Computed values

According to TASK, Ca2AuP (R3m) (on the lattice of Ba2AuP) has a theoretical energy gap of 2.51 eV.

According to HSE06, La3YIn2Se3S3 (Cm) has a theoretical energy gap of 0.00 eV.

According to PBEsol, MgGaAsO (Pca21) has a theoretical energy gap of 0.82 eV.

According to r2SCAN, Sc₅AgSe₈ (F4̄3m, cubic) has a theoretical energy gap of 1.52 eV.

According to HSEsol, lead metastannate (R3̄, rhombohedral) (at 3 gigapascals) has a theoretical energy gap of 3.79 eV. In the lab, PbSnO3 (Fd-3m) at ambient pressure shows a band gap of 2.8 eV (powder, UV-vis diffuse reflectance).

According to HISS, CuCdScS₃ (Cm, monoclinic) (using the CuCdGaS₃ cell parameters) has a theoretical energy gap of 2.94 eV.

According to HSE06, SrNiSi2 (R3m) has a theoretical energy gap of 0.00 eV.

At the DD-r2SCANH level, CuAu-ordered In₀.₅Ga₀.₅P shows a theoretical energy gap of 1.81 eV. Measurements on In0.5Ga0.5P (alloy, F-43m) find a band gap of 1.9 eV (298 K, direct, random alloy (disordered Ga/In)).

At the vdW-DF-cx level, La2Pd2SiAs (P-6m2) shows a theoretical energy gap of 0.00 eV.

According to PBEsol+D3, Ga₃GeCN₃ (Pm, monoclinic) (at 1.5 gigapascals) has a theoretical energy gap of 2.15 eV.

At the HSE06 level, ZrVC (Cmmm, orthorhombic) shows a theoretical energy gap of 0.00 eV.

At the AM05 level, K₂NaN₉ (C2/m, monoclinic) shows a theoretical energy gap of 4.19 eV.